DFT results

ZrTi2N3 (Immm), (001) surface, 18.6 Å film by DFT (PBE) => mean distance to the nearest neighbour 2.121 Å, distance between the film's outermost nuclei 16.97 Å, shortest distance between two atoms 2.018 Å
BeZnO<sub>2</sub> (11-20) surface (P3m1, trigonal), 5.9 Å film by DFT (PBE) => electron affinity 3.6 eV
LuNi<sub>4</sub>As<sub>2</sub> (001) surface (P4<sub>2</sub>/mnm, tetragonal), 7.4 Å film by SevenNet-0 (machine-learned potential) => surface energy 1.4 J/m2
ScZr<sub>2</sub>CN<sub>2</sub> (P3m1, trigonal), neutral C monovacancy, 24-atom cell by DFT (PBEsol) => mean outward shift of the defect site's first shell of neighbours 0.084 Å, largest shift of a host atom 0.091 Å
Co3NiSi4 (R3), neutral Ni vacancy, 32-atom cell by DFT (PBEsol) => mean outward shift of the defect site's first shell of neighbours -0.043 Å, largest shift of a host atom 0.099 Å
corundum-type Ga<sub>2</sub>O<sub>3</sub> (0001) surface, 13.4 Å film by HSE06@PBE => theoretical smallest direct gap 4.565 eV [expt.: bulk Ga2O3 (α (corundum), R-3c): smallest direct gap = 5.3 eV]
InGaSe<sub>2</sub> (P-3m1, trigonal) by PBE+D3(BJ) => volume 27 Å³/atom
CsBrF (110) surface (I4/mmm, tetragonal), 6.1 Å film by HSE06@PBE => theoretical smallest direct gap 4.001 eV
Na<sub>2</sub>NBr (P-6m2, hexagonal) by AM05 => density of states within about 0.4 eV of the Fermi level 0.323 states/eV per atom
Ga<sub>2</sub>Al<sub>2</sub>Sb<sub>3</sub>As (Pm, monoclinic) by DFT (r2SCAN) (remark: doubtful: it includes the strain energy of another functional's geometry) => formation energy -0.3 eV/atom
NbW3S4Se4 (Cm) by PBE+D3(BJ) (remark: doubtful) => density of states within about 0.4 eV of the Fermi level 0.259 states/eV per atom
Si<sub>2</sub>GeSn (11-20) surface (P3m1, trigonal), 4.1 Å film, hydrogen-capped by DFT (PBEsol) => theoretical smallest direct gap 2.859 eV
Hf<sub>5</sub>CN<sub>4</sub> (R-3m, rhombohedral), neutral interstitial B, 30-atom cell by DFT (PBE) => density of states within about 0.4 eV of the Fermi level 0.243 states/eV per atom
MoSTe (Cm, monoclinic), 2D slab, 3 layers by DFT (LDA) => electron effective mass 0.81 m_e
Ti2SiGeN4O2 (P1) by GW (G0W0 from PBE) => theoretical band gap 4.3 eV
Al<sub>4</sub>Sb<sub>3</sub>As (P-43m, cubic), neutral antisite Sb on the Al sublattice, 32-atom cell, from the pure elements by DFT (PBE) => formation energy 1.7 eV
GeSb<sub>2</sub>Te<sub>4</sub>, Si atom occupying a Sb lattice site (site 2 of 2) in a sheet, 12.5% Si by DFT (PBE) (remark: doubtful) => work function 4.6 eV
AuPS<sub>4</sub> (I-4, tetragonal), Cd atom occupying an Au lattice site, 1 in 4 by DFT (PBEsol) => theoretical widest gap near the Fermi level 1.066 eV, theoretical gap between filled and empty levels 0.000 eV
Hf4CN3 (R-3m), (11-20) surface, 4.8 Å film by revPBE => theoretical band gap 0.0 eV
hexagonal ZnSe by DFT (PBEsol) => lattice constant a 3.974 Å, lattice constant c 6.526 Å [expt.: a = 3.996 Å (wurtzite, 298 K)]
PtNiSi2 (Pmc21), (010) surface, 11.6 Å film by DFT (PBEsol) => mean distance to the nearest neighbour 2.312 Å, distance between the film's outermost nuclei 10.26 Å, shortest distance between two atoms 2.260 Å
Ba2BiSbO4Cl2 (Amm2), neutral Cl vacancy (21-fold site), 30-atom cell by r²SCAN+D4 => net spin moment of the cell 1 μB, largest spin moment on one atom 0.017 μB
B<sub>6</sub>P<sub>4</sub>SbAs (C222, orthorhombic) by GFN1-xTB (tight binding) => longitudinal speed of sound in a polycrystal 8.708 km/s, transverse speed of sound in a polycrystal 5.414 km/s, elastic Debye temperature 758.7 K
SiGe (P-6m2, hexagonal) by DFT (PBE) => lattice constant a 3.953 Å, lattice constant c 13.05 Å
theta-Al<sub>2</sub>O<sub>3</sub> (001) surface, 22.0 Å film by PBEsol+D3 => electron affinity 4.0 eV [expt.: Al2O3 (amorphous): electron affinity = 3 eV]
RuIr<sub>6</sub> (C2/m, monoclinic) by DFT (PBEsol) => shortest distance between two atoms 2.684 Å
delta-TiN by WC => density of states within about 0.2 eV of the Fermi level 0.422 states/eV per atom, mean Fermi velocity 7.071 10⁵ m/s
ZrTiO<sub>4</sub> (Pc, monoclinic) by GW (G0W0 from PBE) => theoretical band gap 4.5 eV [expt.: ZrTiO4 (alloy, Pbcn): band gap = 3.65 eV (diffuse reflectance at room temperature)]
Cd<sub>4</sub>SeS<sub>3</sub> (Pm-3m, cubic) by revPBE (remark: doubtful: it includes the strain energy of another functional's geometry) => energy of mixing from CdS and CdSe in the Fm-3m structure 11.62 meV/atom
Rb2AgInCl6 double perovskite (Fm-3m) by DFT (PBEsol) => density 3.681 g/cm³, mean distance to the nearest neighbour 2.756 Å, lattice constant a 10.30 Å, mean distance from Cl to its 2 nearest neighbours 2.576 Å
PdNiGeSi (Pmn21), (100) surface, 3.5 Å film by DFT (PBE) => work function 4.6 eV
orthorhombic NaO<sub>4</sub>Cl by DFT (PBEsol) => lattice constant a 7.086 Å, lattice constant b 6.427 Å, lattice constant c 7.106 Å, density 2.513 g/cm³, mean distance to the nearest neighbour 1.611 Å, shortest distance between two atoms 1.453 Å [expt.: a = 6.49 Å (oC24, on the paper's own axes), density = 2.499 g/cm³]